DFT results

| crystal | space group | case | method | remark | result | experiment |
|---|---|---|---|---|---|---|
| Cs1 O2 Tl1 | R-3m, No. 166 | against: GaAs | G₀W₀@r2SCAN | - | one-shot GW band gap 2.18 eV | - |
| Cl4 Er1 Na1 | P2/c, No. 13 | - | r2SCAN meta-GGA | 4f levels left out | calculated smallest valence-to-conduction band separation at the same k-point 5.56 eV | - |
| Co3S4 (tricobalt tetrasulfide) | Fd-3m, No. 227 | As in an interstitial position (As_i) | r2SCAN meta-GGA | with one Co atom pushed out of its site, may include the filling of a band, with the framework broken | As binding energy (one added atom) -2.29 eV | - |
| C1 Ge1 Ta2 | P63/mmc, No. 194 | (10-10) slab, slab: large | learned potential, on a structure that it relaxed and DFT didn't | - | oxygen adsorption energy predicted by a machine-learning interatomic potential on a structure optimised by the potential rather than by DFT -0.699 eV | - |
| ThCr2Ge2C | P4/mmm | - | r2SCAN+rVV10 | - | shear modulus μ 96 GPa; tensile modulus 235 GPa | - |
| Cu2 Ga2 Se1 Te3 | C2, No. 5 | - | HSEsol | - | mean atomic volume 25 Å3/atom | - |
| Bi2 O5 Ti1 | Cmc21, No. 36 | (310) slab | r2SCAN+rVV10 | - | electron affinity (semilocal DFT) 3.96 eV; VBM depth below vacuum (semi-local functional) 7.10 eV | - |
| PbGeS2 | Pmc21 | - | r2SCAN+rVV10 | - | formation energy -0.5 eV per atom | - |
| CePt4B | P6/mmm | (10-10) surface | r2SCAN meta-GGA | - | surface energy γ 1.6 J m-2 | - |
| Al3 Cu4 | R-3, No. 148 | (11-20) slab | r2SCAN meta-GGA | - | surface energy γ 1.3 J m-2 | - |
| Ge1 Nd1 Ti1 | P4/nmm, No. 129 | - | r2SCAN meta-GGA | - | calculated density 6.46 g cm⁻³; energy relative to competing phases 8 meV per atom; total DOS at the Fermi energy 0.73 per eV per atom | - |
| O1 Sc1 Sn1 | P4/nmm, No. 129 | (001) slab | DFT (PBEsol) | - | surface energy γ 1.0 J m-2 | - |
| Cu2 Ge1 Te4 Tl2 | Fmm2, No. 42 | neutral Te-site vacancy (V_Te) | r2SCAN meta-GGA | - | net magnetic moment of the vacancy supercell relative to the pristine supercell 0.00 μB | - |
| Ga1 La1 | C2/m, No. 12 | - | r2SCAN+rVV10 | - | calculated density 6.68 g cm⁻³; energy relative to competing phases -5 meV per atom; cohesive energy (E_coh) 4.32 eV per atom; total DOS at the Fermi energy 0.50 per eV per atom | - |
| O10 Sn3 Sr4 | Pbca, No. 61 | - | r2SCAN meta-GGA | - | bulk modulus B0 144 GPa | - |
| Cu2 Se1 Sn1 Te3 Zn1 | P1, No. 1 | (011) slab | r2SCAN+rVV10 | - | surface energy γ 0.5 J m-2 | - |
| Cu1 Ge1 Zr4 | P4/mcc, No. 124 | - | r2SCAN meta-GGA | - | mean atomic volume 20 Å3/atom | - |
| Cs1 Te3 Y1 Zn1 | Cmcm, No. 63 | (100) slab, atoms: as cut | r2SCAN+rVV10 | a learned potential puts a cut that couldn't be used 0.06 J/m² lower | VBM depth below vacuum (semi-local functional) 4.40 eV; electron affinity (semilocal DFT) 2.79 eV | - |
| Ga1 O4 Ru1 | Cmmm, No. 65 | - | r2SCAN meta-GGA | - | site magnetic moment (max.) 1.51 μB; Js 0.00 T; absolute value of the spin polarization at EF 0.00 %; E(lowest non-FM order) − E(FM) -31 meV per magnetic atom | - |
| CaCd15Se16 | Im-3m | - | B3LYP | - | mean atomic volume 24 Å3/atom | - |
| BaMnO4 | Pnma | (211) surface | r2SCAN meta-GGA | - | surface energy γ 0.4 J m-2 | - |
| ZrSnF6 | P2/c | - | r2SCAN meta-GGA | - | mean atomic volume 14 Å3/atom | volume = 13.83 Å³/atom (295 K, diffraction) |
| Nb4WSi3 | I4/mcm | - | r2SCAN meta-GGA | - | bulk modulus B0 220 GPa | - |
| Co2 Ga5 La1 | Immm, No. 71 | - | r2SCAN meta-GGA | the magnetic order is undecided | site magnetic moment (max.) 0.32 μB; Js 0.00 T; absolute value of the spin polarization at EF 0.00 %; E(lowest non-FM order) − E(FM) -1 meV per magnetic atom | - |